- cadmium cyanamide (R-3m): PBEsol volume 13.0 Å³ per atom; vs measured: volume 13.10 Å³/atom (diffraction)
- W3RuCN (C2): PET-OMat-S (machine-learned potential) volume 12.4 Å³ per atom
- HfZrTiTe6 (P3m1): BEEF-vdW volume 30.8 Å³ per atom
- SrCa2In2As4 (C2/m): PBEsol volume 28.3 Å³ per atom